formula & symmetry & functional & remark & maximum zone-center phonon frequency (no LO-TO splitting) [cm^-1] & measured \\
\hline
SiP₂O₇ & Pa-3, cubic & PBE+D3 & without LO-TO splitting & 1319 & highest zone-centre phonon = 1234 cm⁻¹ (cubic, polycrystal, Ag mode, Raman spectroscopy) \\
gallium nitride GaN & - & revPBE & without LO-TO splitting & 646 & highest zone-centre phonon = 692 cm⁻¹ (300 K, inelastic x-ray scattering) \\
anatase TiO₂ & - & DFT-LDA & without LO-TO splitting & 637 & highest zone-centre phonon = 639 cm⁻¹ (anatase, powder, Raman) \\
1T-ZrSe₂ & - & PET-OMAD, harmonic, on a structure that the potential relaxed and DFT didn't & without LO-TO splitting & 252 & - \\